Calculated properties

Formula  Symmetry  Case  experiment  Theory  Remark  Result
antifluorite Li2Te  Fm-3m  -0.5% biaxial strain in the (001) plane  -  LC-ωPBE  -  calculated band gap 7.3 eV
Al₅P₂AsSb₂  I4̄m2, no. 119  -  -  DFT (PBEsol)  -  lowest optical phonon at the zone centre (negative if imaginary) 51.24 cm⁻¹
Al₂ScN₃  I4̄m2, no. 119  +2% uniaxial strain along [001]  -  DD-RSH-CAM  -  calculated band gap 4.3 eV
Pt₂Hf₂Se₇Te  Pm, no. 6  -  -  r²SCAN+D3(BJ)  -  density 8.304 g/cm³; mean distance to the nearest neighbour 2.560 Å; lattice constant a 6.201 Å; lattice constant b 3.748 Å; lattice constant c 12.28 Å; β of the conventional cell 90.21 °
Zn₂ZrSc  Fm3̄m, no. 225  -  -  vdW-DF-cx  -  density of states within about 0.2 eV of the Fermi level 0.933 states/eV per atom; mean Fermi velocity 2.536 10⁵ m/s
Rb2HgO2  I4/mmm  -3% biaxial strain in the (110) plane  unstrained Rb2HgO2 (I4/mmm): volume 24.20 Å³/atom (diffraction)  PET-OMat-S+D3(BJ) (machine-learned potential)  -  volume 24 Å³ per atom
InIr₂Sc  Fm3̄m, no. 225  on the lattice of ScNi2In  -  HISS  -  density of states within about 0.2 eV of the Fermi level 0.072 states/eV per atom
YZrZn6  P-6m2  -  -  DFT (PBEsol)  without LO-TO splitting  top optical phonon 227 cm⁻¹
BaAs₂Bi  C2/m, no. 12  -  -  DFT (r2SCAN)  -  bulk modulus 32 GPa
Ag₂CaSe₂  P3̄m1, no. 164  -  -  DFT (r2SCAN)  -  lowest optical phonon at the zone centre (negative if imaginary) 66.62 cm⁻¹
CsNa2BiBr6  R3  +2.4% biaxial strain in the (0001) plane, other dimensions held  -  hybrid DFT (HSE06)  -  calculated band gap 4.4 eV
MgZn3S4  P-43m  -  Zn0.75Mg0.25S (alloy, P63mc): band gap 3.95 eV (film, 300 K, optical transmission)  DFT (PBEsol)  -  calculated smallest direct gap 2.294 eV
HgCu₂Br₂I₂  P1, no. 1  -  -  evGW@r²SCAN  -  calculated band gap 1.8 eV
alpha-O  -  -  -  r²SCAN+D3(BJ)  without LO-TO splitting  top optical phonon 1641 cm⁻¹
Cu₂O  Pn3̄m, no. 224  -  band gap 2.17 eV  hybrid DFT (HSE06)  -  calculated smallest direct gap 2.071 eV
PdTe₅  P2/m, no. 10  +1.8% shear strain between [100] and [010]  -  DFT (PBEsol)  -  density of states within about 0.2 eV of the Fermi level 0.435 states/eV per atom; energy relative to the unstrained cell 1.124 meV/atom; shear stress 0.684 GPa